K2SO4 (space group Pnma)
functional: revPBE+D3
c33: 53.1 GPa
c44: 12.5 GPa
c66: 17.9 GPa

pyrite-type PtSb2
functional: LAK
c33: 206 GPa
c44: 48.6 GPa
c66: 48.6 GPa
experiment: C44 59 GPa (pyrite, single crystal, 298 K, ultrasonic pulse-echo)

hexagonal ReB2 (space group P6_3/mmc)
functional: r2SCAN+rVV10
c33: 1088 GPa
c44: 282 GPa
c66: 259 GPa
experiment: C33 1023 GPa (hexagonal ReB2 type, 295 K, resonant ultrasound spectroscopy), C44 269 GPa (hexagonal ReB2 type, 295 K, resonant ultrasound spectroscopy), C66 241 GPa (hexagonal ReB2 type, 295 K, resonant ultrasound spectroscopy)

monoclinic InNbO4
functional: r2SCAN0
c33: 324 GPa
c44: 76.9 GPa
c66: 66.6 GPa

rock-salt PbSe (space group Fm-3m)
functional: AM05
c33: 132 GPa
c44: 17.8 GPa
c66: 17.8 GPa
experiment: C44 16 GPa (cubic)

chalcopyrite AgGaS2 (space group I-42d)
functional: LAK
c33: 75.1 GPa
c44: 30.1 GPa
c66: 32.6 GPa
experiment: C33 75.8 GPa (chalcopyrite, Brillouin scattering), C44 24.9 GPa (average of published measurements), C66 31.4 GPa (average of published measurements)

MgAgAs-type HfNiSn
functional: DFT-HSE06
c33: 264 GPa
c44: 83.2 GPa
c66: 83.2 GPa

zircon-type LuPO4 (space group I41/amd)
functional: rev-vdW-DF2
c33: 375 GPa
c44: 81.7 GPa
c66: 22.5 GPa
experiment: C33 382 GPa (Brillouin scattering), C44 84.6 GPa (Brillouin scattering), C66 21.7 GPa (Brillouin scattering)

zinc-blende InSb
functional: optB88-vdW
c33: 54.4 GPa
c44: 25.0 GPa
c66: 25.0 GPa
experiment: C44 30.2 GPa (ZnS type, single crystal, adiabatic)

åkermanite (Ca2MgSi2O7)
functional: DFT (LDA)
c33: 169 GPa
c44: 28.4 GPa
c66: 62.1 GPa
experiment: C33 151 GPa (295 K, piezoelectric resonance), C44 30 GPa (295 K, piezoelectric resonance), C66 54 GPa (295 K, piezoelectric resonance)

Bi2ZnB2O7 (space group Pba2)
functional: vdW-DF-cx
c33: 172 GPa
c44: 56.5 GPa
c66: 44.9 GPa

B2 MgAg (space group Pm-3m)
functional: vdW-DF2
c33: 68.4 GPa
c44: 33.2 GPa
c66: 33.2 GPa
experiment: C44 49.4 GPa (beta', single crystal, 200 K)

Ta4AlC3 MAX phase
functional: r2SCAN0
c33: 491 GPa
c44: 146 GPa
c66: 183 GPa

AlB2-type CrB2 (space group P6/mmm)
functional: r2SCAN0
c33: 403 GPa
c44: 170 GPa
c66: 280 GPa
experiment: C33 343.3 GPa (single crystal, 300 K, rectangular parallelepiped resonance), C44 143.1 GPa (single crystal, 300 K, rectangular parallelepiped resonance), C66 233.2 GPa (single crystal, 300 K, rectangular parallelepiped resonance)

hcp Mg (space group P63/mmc)
functional: revPBE
c33: 62.2 GPa
c44: 17.3 GPa
c66: 16.9 GPa
experiment: C33 61.7 GPa (hexagonal, single crystal, 293 K, ultrasonic), C44 16.6 GPa (single crystal, 298 K, adiabatic), C66 16.9 GPa (hexagonal, single crystal, 298 K)

hcp Ho
functional: DFT (LDA)
c33: 97.9 GPa
c44: 25.5 GPa
c66: 29.3 GPa
experiment: C33 79.6 GPa (295 K, measured values compiled by Hearmon), C44 25.9 GPa (hexagonal, single crystal, 298 K)